Calculated properties

Task: estimate the DFT (LDA) result for AlGaSb2 in Cm, #8 (remark: doubtful: it includes the strain energy of another functional's geometry).
Answer: heat of formation 0.04 eV per atom

Q: What does RPBE give for paraelectric lithium niobate in R-3c, #167 (remark: doubtful: it includes the strain energy of another functional's geometry)?
A: The heat of formation is -2.43 eV per atom.
In experiments on LiNbO3 (rhombohedral, R3c), the formation enthalpy is -1342 kJ/mol, or -2.782 eV/atom (powder, 298 K, oxide melt solution calorimetry with thermochemical cycle).